Computed values

Experimentally, CsHoZnTe3 (Cmcm) has a band gap of 2.12 eV (approximate value). PBE0 predicts that CsHoZnTe3 (Cmcm) (remark: 4f levels left out) has a calculated least direct gap of 2.80 eV.
In experiments on FeO (Fm-3m), the volume is 10.12 Å³/atom (298 K, diffraction). revPBE+D3 gives wüstite (iron(II) oxide) a volume of 9.6 Å³/atom.